Computed values

PBEsol gives a freestanding sheet of As4P3Br3 (uniaxial strain of -1.2% parallel to the shortest primitive vector) (remark: doubtful) an ionization potential (IP) of 5.4 eV.

PBE predicts that rhombohedral ordered Sc0.5In0.5N (R-3m, #166) (+2.4% [1-100] uniaxial strain) has a calculated minimum vertical band gap of 2.119 eV.

PBE gives monoclinic Nb2Se3 (P2_1/m, #11) (+2.4% [100] uniaxial strain) a cell length a of 6.801 Å, a b-axis lattice constant of 3.432 Å, a lattice parameter c of 9.257 Å, a mass per unit volume of 6.718 g/cc, a mean nearest-neighbour (NN) spacing of 2.590 Å and a shortest bond length from Se to its first coordination sphere of 2.533 Å. When Nb2Se3 (P21/m) is measured, a = 6.503, b = 3.434, c = 9.215 Å (diffraction, on the paper's own axes). When unstrained Nb2Se3 (Mo2S3 type, P21/m) is measured, the density is 7.012 g/cm³ (X-ray density, X-ray diffraction).

PBE+D3(BJ) predicts that Al4Se3S (P3m1) (+3% biaxial strain in the (0001) plane) (remark: without LO-TO splitting) has a highest-frequency Γ mode without LO–TO splitting of 455 cm-1.